First-principles data

crystal  symmetry  case  method  remark  result  measured
Mn₄InAlB₄  Cmmm  spins alternating (001) planes  AM05  -  net magnetization 0.00 μB per atom  -
PtPdNi₂Si₄  Pm  -  revPBE  -  DOS within ~0.2 eV of EF 0.283 states/eV per atom  -
MgSc₂GeO₆  P2₁/c  at 5 GPa  r2SCAN  -  length of lattice vector a 4.975 Å; unit-cell edge length b 5.304 Å; c-axis length 8.860 Å; density ρ 4.834 g cm⁻³; mean nearest-neighbour (NN) spacing 1.925 Å; shortest O nearest-neighbour distance 1.854 Å  -
cubic strontium titanium oxide  -  -  rSCAN  doubtful  direction-averaged hole mass mh (harmonic mean) 1.158 m0  -
Ti₃C₂Al MAX phase  -  -  PBEsol  -  DOS within ~0.4 eV of EF 0.323 states/eV per atom  -
Ge₂TaAsTe₅  P3m1  -  SevenNet-0 (machine-learned potential)  doubtful: it includes the strain energy of another functional's geometry  enthalpy of formation -0.12 eV atom⁻¹  -
FeZn₃C₄  Immm  at 4 GPa  PBE  -  DOS within ~0.2 eV of EF 0.305 states/eV per atom  -
titanium monosilicide (TiSi)  Cmmm  -1.2% uniaxial strain along [001]  PBE  -  lowest ω_opt(Γ) (< 0 if imaginary) 130.7 cm⁻¹  -
ScGaSi₂O₇  C2  at 5 GPa  PBEsol  -  length of lattice vector a 6.287 Å; unit-cell edge length b 8.195 Å; c-axis length 4.610 Å; density ρ 4.038 g cm⁻³; mean nearest-neighbour (NN) spacing 1.696 Å; shortest Ga nearest-neighbour distance 1.950 Å  -
RhGe  Pm-3m  -  PET-OMat-S (machine-learned potential)  -  mean atomic volume 14.6 Å^3/atom  RhGe (Pnma): volume = 15.01 Å³/atom (diffraction)
ordered ZnSe₀.₂₅Te₀.₇₅  P4̄m2  -  HSE06@PBE  -  calculated bandgap 2.05 eV  -
LiPtCdGa  F4̄3m  -  LDA  -  enthalpy of formation -0.53 eV atom⁻¹  -
γ''-iron mononitride  -  -  LDA  -  length of lattice vector a 4.140 Å; density ρ 6.537 g cm⁻³; mean nearest-neighbour (NN) spacing 1.793 Å  a = 4.33 Å (γ″, zincblende)
HfWN2  P-6  -  PET-MAD-S 1.6 (machine-learned potential)  -  mean atomic volume 11.6 Å^3/atom  -
bulk Janus 3R-MoSSe  -  -3% biaxial strain in the (0001) plane  HSE06@PBE  -  calculated bandgap 1.22 eV  MoSSe (Janus 1H monolayer, P3m1): optical gap = 1.75 eV (monolayer, 77 K, photoluminescence)
MnP-type palladium monosilicide  Pnma  -  PBEsol  -  density ρ 7.678 g cm⁻³; mean nearest-neighbour (NN) spacing 2.431 Å; length of lattice vector a 5.546 Å; unit-cell edge length b 3.446 Å; c-axis length 6.089 Å; Pd-site bond length averaged over the 10 nearest neighbours 2.651 Å  density = 7.69 g/cm³, a = 5.599, b = 3.381, c = 6.133 Å (diffraction, on the paper's own axes)
KGe₂Br₅  I4/mcm  -  SCAN  doubtful: it includes the strain energy of another functional's geometry  enthalpy of formation -1.05 eV atom⁻¹  -
LaAgO₂  P6̄m2  -1.5% biaxial strain in the (0001) plane  r2SCAN  doubtful: it includes the strain energy of another functional's geometry  ΔE vs. the undeformed cell 0.715 meV atom⁻¹  -
ordered Ga₀.₇₅Al₀.₂₅N  P4̄3m  +1% uniaxial strain along [111]  PBE  -  mean atomic volume 11.6 Å^3/atom  -
Na₄Au₃  Cmmm  +1% biaxial strain in the (001) plane  PBEsol  -  mean atomic volume 20.5 Å^3/atom  -
In2GeSiO7  Cm  +2% uniaxial strain along [010]  PBEsol  -  ΔE vs. the undeformed cell 1.490 meV atom⁻¹; uniaxial stress (+ tensile, − compressive) 2.085 GPa  -
CaMn2Sb2  P-3m1  at 4 GPa  PBEsol  -  net magnetization 0.00 μB per atom  -
CsMoF3  Pm-3m  -  PBE  -  mean atomic volume 16.8 Å^3/atom  -
WReS₂Se₂  P6̄m2  at 4 GPa  optB88-vdW  doubtful  density of states at the Fermi energy 0.396 states/eV per atom  -